compound; symmetry; case; theory; remark; result; lab value
yttrium tantalate; P-4m2; -; DFT (PBE); -; calculated smallest direct gap 2.870 eV; YTaO4 (C2/c): optical gap = 5.0 eV (single crystal, absorption edge from Tauc plots of polarized transmittance)
tantalum phosphide; Fm-3m; -; WC; -; formation energy -0.5 eV/atom; -
α-zirconium nitride chloride; -; -; PBE+D3(BJ); -; volume 20 Å³/atom; ZrNCl (R-3m): volume = 17.29 Å³/atom (diffraction)
silver chromium telluride (AgCrTe2); R3m; -; PET-OMat-S (machine-learned potential); -; lowest optical phonon at the zone centre (negative if imaginary) 53.38 cm⁻¹; -
hafnium zirconium niobium oxide (Hf2ZrNbO8); P-4m2; -; r2SCAN meta-GGA; doubtful: the average over energy may be far from the value at the Fermi level itself, and can even change the other way; density of states within about 0.4 eV of the Fermi level 0.258 states/eV per atom; -
nickel iron nitride (NiFe7N2); P4/mmm; -; r2SCAN meta-GGA; -; calculated band gap 0.0 eV; -
Hf-Ta-Co-Al compound HfTaCo6Al4; Pmm2; -; rev-vdW-DF2; -; "density of states within about 0.4 eV of the Fermi level 0.581 states/eV per atom; spin polarisation near the Fermi level 14.74 %; largest spin moment on one atom 0.532 μB"; -
indium aluminum oxide (In3AlO6); R3; -1.6% [0001] uniaxial strain; SevenNet-l3i5 (machine-learned potential); -; "energy relative to the unstrained cell 1.740 meV/atom; uniaxial stress, positive in tension -2.902 GPa"; -